Calculated properties

Crystal; Symmetry; System; measured; Theory; Result
Sc₄TaN₅; No. 71; -; -; r2SCAN; "shear elastic modulus 184 GPa; Young's modulus of elasticity 440 GPa"
LaBO₃; No. 167; atoms: as cut; -; G₀W₀@r2SCAN; calculated G₀W₀ gap 7.16 eV
MgFe₂O₃; No. 15; gap: HSE06, wavelength: 589, thickness: 500; -; r2SCAN+U with independent particles and HSE06's gap, at 589 nm; "n at 589 nm (for ħω < direct Eg) 2.10; birefringence at 589 nm (if below the direct band gap) 0.047"
TlBiTe₂; No. 166; spin polarisation off; -; r2SCAN+rVV10; "shear elastic modulus 20.5 GPa; Young's modulus of elasticity 51.4 GPa"
TiTaC₂; No. 194; -; -; r2SCAN; formation energy from the elements -0.80 eV atom⁻¹
Na; No. 229; -; volume = 37.98 Å³/atom (78 K, diffraction); r2SCAN; average volume per atom 37.7 Å³ per atom
BaCuN; No. 131; -; BaCuN (C2/c): volume = 20.67 Å³/atom (diffraction); r2SCAN+rVV10; average volume per atom 19.2 Å³ per atom
purple plague (AuAl₂); -; -; density = 7.5 g/cm³ (C1); r2SCAN; "ρ 7.68 g/cm³; energy relative to the most stable decomposition products -183 meV atom⁻¹; crystal binding energy relative to isolated atoms 4.02 eV atom⁻¹; N(EF) 0.29 per eV per atom"
Be3TeSe2; I-4m2; (116) surface; -; r2SCAN+rVV10; surface energy σ 0.60 J/m2
CsY₃Bi₂Se₂; No. 166; -; -; r2SCAN+rVV10; "shear elastic modulus 28 GPa; Young's modulus of elasticity 70 GPa"
(001)-oriented Cs₂Ni₅Mn₂Al₂O₁₄ surface; No. 2; -; -; r2SCAN+U+rVV10; surface energy σ 0.16 J/m2
KNb5O8; P4/m; -; -; HSE06; calculated Eg 0.00 eV
beta-PtO₂; -; -; PtO2 (P-3m1): band gap = 1.3 eV (film, optical); HSE06; calculated Eg 2.04 eV
Hf29TiO32N18; Cm; -; -; HSE06; calculated Eg 1.54 eV
Ge₅As₄; No. 11; -; -; r2SCAN; "ρ 3.00 g/cm³; energy relative to the most stable decomposition products 17 meV atom⁻¹; crystal binding energy relative to isolated atoms 3.47 eV atom⁻¹"
3R-ZrCl₂; -; -; volume = 21.33 Å³/atom (diffraction); r2SCAN+rVV10; average volume per atom 21.4 Å³ per atom